Within DFT (PBEsol), Lu2CoRu5B4 (Cmmm) (+1% biaxial strain in the (010) plane) is found to have a theoretical band-gap energy of 0.00 eV. Within DFT (PBE), Pt4PbBi2Sb (Pmm2) (+1.5% biaxial strain in the (001) plane) (remark: doubtful) is found to have an energy relative to the unstrained structure of 4.317 meV per atom. Within DFT (PBE), cubic W$_3$ReO$_{12}$ (Im$\bar{3}$m, cubic) (remark: doubtful) is found to have an electronic DOS in a window of about ±0.4 eV centered on the Fermi energy of 0.131 states/eV per atom. tetragonal PbHfO$_2$S (P4/mmm, tetragonal) (at 3 GPa) was studied in HSE06@PBE, where its theoretical direct band gap equals 2.074 eV. orthorhombic PbTa$_2$O$_6$ (Pnma, orthorhombic) (+1.6% uniaxial strain along [001], other dimensions held) was studied in DFT (PBEsol), where its energy relative to the unstrained structure equals 1.963 meV per atom and its σ$_{uniaxial}$ (tensile > 0) equals 3.381 GPa. tetragonal Ti$_4$CoNiCu$_2$ (P4mm, tetragonal) (+1.2% biaxial strain in the (110) plane) was studied in DFT (PBE), where its strain perpendicular to the (110) plane equals -0.968 %. BaCaTi2O6 (Fm-3m) was studied in MACE-MPA-0+D3(BJ) (machine-learned potential), where its E$_{form}$ equals -3.30 eV per atom. rhombohedral InGa$_3$O$_6$ (R3, rhombohedral) (-1.5% uniaxial strain along [0001]) was studied in DFT (PBEsol), where its a equals 5.149 Å, its unit-cell parameter c equals 13.47 Å, its mass density equals 6.762 g/cm^3, its mean distance to the closest neighbouring atom equals 1.953 Å, its distance from indium to the closest atom in its first coordination shell equals 2.079 Å and its distance from indium to the furthest atom in its first coordination sphere equals 2.260 Å. Ge3Si3N8 (P-6) (-2.25% biaxial strain in the (0001) plane, other dimensions held) was studied in DFT (PBEsol), where its average electron effective mass equals 0.39 m_e. Within MACE-MPA-0+D3(BJ) (machine-learned potential), CaSO4 (F-43m) (remark: without LO-TO splitting) is found to have a maximum zone-center phonon frequency (no LO-TO splitting) of 1062 cm⁻¹. In the lab, CaSO4 (Cmcm) shows a highest zone-centre phonon of 1160 cm⁻¹ (Raman). Within PBE+D3(BJ), trigonal GeSSe (P3m1, trigonal) is found to have a lowest optical phonon frequency at Γ (imaginary shown as negative) of 140.1 cm⁻¹. Within DFT-LDA, rhombohedral LiNbO$_3$ (R3c, rhombohedral) is found to have an average volume per atom of 10.1 Å³/atom. Experiment gives it a volume of 10.63 Å³/atom (293 K, diffraction). Within r2SCAN+rVV10, orthorhombic AlBP$_2$ (Amm2, orthorhombic) (remark: doubtful: it includes the strain energy of another functional's geometry) is found to have an E$_{form}$ of 0.10 eV per atom. Within HSE06@PBE, rhombohedral KYF$_4$ (R$\bar{3}$m, rhombohedral) (+4.5% shear strain between [0001] and [1-100]) is found to have a theoretical band-gap energy of 9.21 eV. 1T-TiSe$_2$ (P$\bar{3}$m1, trigonal) (+2% biaxial strain in the (0001) plane) was studied in r2SCAN meta-GGA, where its electronic DOS in a window of about ±0.2 eV centered on the Fermi energy equals 0.214 states/eV per atom and its mean Fermi speed equals 2.648 10⁵ m/s. Within WC, tetragonal Zr$_2$Al (I4/mcm, tetragonal) (+1% biaxial strain in the (001) plane) is found to have a theoretical band-gap energy of 0.00 eV. Experimentally, unstrained Zr2Al (phase not stated) has a band gap of 0 eV (metallic, no gap).